Computed values

crystal & symmetry & method & result & experiment \\
\hline
CsAlMo$_2$O$_8$ (cesium aluminum molybdenum oxide) & No. 147 & r²SCAN & cell volume per atom 17.7 Å3/atom & CsAlMo2O8 (P-3m1): volume 17.87 Å³/atom (diffraction) \\
Ca$_2$ThS$_3$ (calcium thorium sulfide) & No. 164 & r²SCAN & solar absorptance of a flat surface 60 %; light transmittance τ$_v$ of a layer of thickness 200 nm under daylight illumination 3 % & - \\
LiBi2SbO6 & P21/c & DD-r2SCANH with spin-orbit coupling & lowest direct band-to-band transition energy minus band gap in DD-r2SCANH 0.08 eV & - \\
ordered Ta$_{0.5}$Nb$_{0.5}$B$_2$ & No. 47 & r²SCAN & degree of current spin polarization (negative when minority-spin dominated) 0.0 %; min. plasma freq. over all directions 8.15 eV; largest principal plasma frequency 8.59 eV; ρλ 6.5 10⁻¹⁶ Ω m²; ρλ along the best axis 6.3 10⁻¹⁶ Ω m²; (ρλ)_max (worst axis) 6.7 10⁻¹⁶ Ω m² & - \\
CsPt$_2$Se$_3$ (cesium platinum selenide) & No. 166 & r2SCAN+rVV10 & ε(0) 10.2 & - \\
Ge1 Hf1 Te4 & No. 36 & r2SCAN+rVV10 with independent particles and r2SCAN+rVV10's gap, at long wavelengths & zero-frequency birefringence at the independent-particle level 0.657; n(0) (IPA) 3.83 & - \\
Cs$_2$RbLuF$_6$ (cesium rubidium lutetium fluoride) & No. 225 & r²SCAN & cell volume per atom 21.9 Å3/atom & - \\
Ca1 O2 Se1 & No. 1 & PBEsol, at 300 K with vibrations & atomic volume at 300 K with phonon contributions (PBEsol) 16.48 Å3/atom & - \\
Nb2Sb3S4F & P-6m2 & r²SCAN & smallest principal plasma frequency ħω_p 0.72 eV; solar absorptance of a flat surface 42 %; plasmonic quality factor −ε$_1$/ε$_2$ at 633 nm 0.36; reflectivity at 633 nm 55 %; light transmittance τ$_v$ of a layer of thickness 10 nm under daylight illumination 35 % & - \\
ScTiN2 & R-3m & r²SCAN & median-to-maximum ratio of the plasma frequencies along the three principal axes 1 & - \\
Tl$_3$In$_5$Se$_8$ (thallium indium selenide) & No. 89 & r2SCAN+rVV10 & E$_f$ -0.64 eV per atom & - \\
intermetallic PdBi$_2$ & No. 140 & r²SCAN & computed electronic band gap 0.00 eV & PdBi2 (phase not stated): band gap 0 eV (a metal, no gap) \\